Calculated properties

Rb2FeAuCl6 in #139
functional: r2SCAN+U+rVV10
average volume per atom: 26 Å³ per atom

TlLaOSe in #12
functional: r2SCAN
average volume per atom: 26 Å³ per atom

LiMnSiO4 in #63
functional: r2SCAN+U
average volume per atom: 10 Å³ per atom

TaWCN in #25
functional: r2SCAN
average volume per atom: 11 Å³ per atom

green phase Y211
functional: r2SCAN
average volume per atom: 14 Å³ per atom
lab value: volume 13.64 Å³/atom (293 K, diffraction)

CsSr3GeCl3 in Pm-3m
functional: HSEsol
average volume per atom: 32 Å³ per atom

Zr3Si2B4 in Cmmm
functional: PBE
average volume per atom: 12 Å³ per atom

ZnFe2CrO6 in R3
functional: r2SCAN+U
average volume per atom: 10 Å³ per atom